compound	space group	system	functional	remark	cell volume per atom [A^3/atom]	measured
rhombohedral AlCu₂Sr₂	R-3m	-2.4% (0001) biaxial strain	PET-OMat-S (machine-learned potential)	-	28.1	-
rhombohedral BiFe₂LaO₆	R-3	-	PET-OMat-S (machine-learned potential)	not the ground state	15.4	-
ε-NbN	-	-	rSCAN	doubtful: differences from other cells or methods may come from unequal k-meshes, smearings or other settings	11.0	NbN (Fm-3m): volume = 10.57 Å³/atom (diffraction)
SnSe	I4/m	-1.6% biaxial strain in the (001) plane	PET-OMat-S (machine-learned potential)	-	34.8	unstrained SnSe (Fm-3m): volume = 27.27 Å³/atom (diffraction)
tetragonal In₂Ba₃O₆	I4/mmm	-2.4% (001) biaxial strain	vdW-DF2	-	18.3	unstrained In2Ba3O6 (I4/mmm): volume = 17.33 Å³/atom (diffraction)
hexagonal Ga₃Al₃Hg₂Fe	P-62m	-	DFT-PBEsol	-	17.1	-
tetragonal Al₃Ni₄W	I4/mmm	-2% strain applied along the [001] axis	r2SCAN+rVV10	-	12.2	-
triclinic C₆Al₂Cl₁₀N₂S₄	P-1	+1% strain applied along the [001] axis	HSE06+D3	-	23.0	unstrained C6Al2Cl10N2S4 (P-1): volume = 22.63 Å³/atom (293 K, diffraction)